DFT results

La2AuGe (space group Amm2) by r2SCAN => electron-phonon resistivity at 300 K 95 μΩ cm
LuRhH6 (space group R-3m) by HSE06 => atomic volume 8 A^3/atom
L12 Rh3Ti, -1.5% strain applied along the [001] axis by optB88-vdW => electronic density of states near the Fermi level (within about 0.2 eV) 0.946 states/eV per atom, mean Fermi velocity ⟨vF⟩ 3.995 10⁵ m/s, ΔE vs. the undeformed cell 2.504 meV per atom, axial stress under uniaxial loading (tensile positive) -3.714 GPa
cadmium magnesium selenide (Cd4MgSe5) (space group #166), in the Ca4MgSe5 lattice by PBEsol => electronic density of states near the Fermi level (within about 0.2 eV) 0.258 states/eV per atom
zirconium titanium sulfide (ZrTiS6) (space group #6), strained +5.4% in shear between [010] and [001] by HSE06+D3(BJ) (remark: without LO-TO splitting) => maximum zone-center phonon frequency (no LO-TO splitting) 591 cm^-1
zinc-blende GaP (space group F-43m) by AFQMC => energy of cohesion 3.757 eV atom⁻¹; vs observed: cohesive energy = 3.56 eV per atom
Al-Ni-Pt compound Al3NiPt4 (space group #139) by PBEsol+DMFT => largest screened d-shell local moment in the paramagnetic phase 0.202 μB, largest equal-time local magnetic moment of any d shell 1.012 μB, effective mass enhancement 1.347
La3Al4Ge2 (space group P-62m) by LAK => electronic density of states near the Fermi level (within about 0.2 eV) 0.297 states/eV per atom
magnesium tantalum selenide (MgTa2Se6) (space group #44) by WC => heat of formation -0.6 eV atom⁻¹
MoRu2Cu (space group I4/mmm) by LDA => electronic density of states near the Fermi level (within about 0.2 eV) 1.025 states/eV per atom, mean Fermi velocity ⟨vF⟩ 3.744 10⁵ m/s
tantalum tungsten nitride (TaW2N3) (space group #123) by optB86b-vdW => electronic density of states near the Fermi level (within about 0.2 eV) 0.239 states/eV per atom
chalcopyrite copper aluminum disulfide (space group #122), -3% equibiaxial strain in (110) by HISS => computed band-gap energy 3.4 eV; vs observed: unstrained CuAlS2 (chalcopyrite, I-42d): band gap = 3.5 eV
Hf3C2P (space group #164) by LDA => electronic density of states near the Fermi level (within about 0.2 eV) 0.200 states/eV per atom
Al2In3As4Sb (space group #160), in the Ga3Al2As4Sb lattice by PBEsol => electronic density of states near the Fermi level (within about 0.2 eV) 0.068 states/eV per atom
LuHBrI (space group #186) by rVV10 => compression modulus 31 GPa
GaIn2AsSb2 (space group #156) by MACE-MPA-0 (machine-learned potential) => min. optical phonon freq. at Γ (imag. as negative) 23.62 cm^-1
zinc niobium fluoride (ZnNbF6) (space group #149) by LDA => atomic volume 12 A^3/atom
MgGeO3 (magnesium metagermanate) (space group #155) by PBEsol => atomic volume 10 A^3/atom; vs observed: MgGeO3 (C2/c): volume = 10.88 Å³/atom (293 K, diffraction)
sodium platinum sulfide (NaPt2S3) (space group #166) by PET-OMAD-S+D3(BJ) (machine-learned potential) (remark: without LO-TO splitting) => maximum zone-center phonon frequency (no LO-TO splitting) 358 cm^-1
Zr2PdPt3Al2 (space group P3m1) by MACE-MPA-0 (machine-learned potential) => min. optical phonon freq. at Γ (imag. as negative) 64.69 cm^-1
La-Pt-Cu compound La2PtCu (space group #38), -1.2% equibiaxial strain in (100) by LDA => electronic density of states near the Fermi level (within about 0.2 eV) 0.937 states/eV per atom, mean Fermi velocity ⟨vF⟩ 3.657 10⁵ m/s
La-Zn-Al compound LaZnAl (space group #44), ε_biax = +2% in the (001) plane, all other strains zero by r2SCAN (remark: without LO-TO splitting) => maximum zone-center phonon frequency (no LO-TO splitting) 251 cm^-1
Ca2LiNSe (space group #123) by r2SCAN+D3(BJ)-ATM (remark: doubtful) => static dielectric constant 19
cesium silver gold iodide (Cs3AgAuI) (space group #139) by PBEsol => polycrystalline longitudinal sound velocity 1.947 km/s, polycrystalline shear wave velocity 1.121 km/s, elastic Debye temperature θD 107.7 K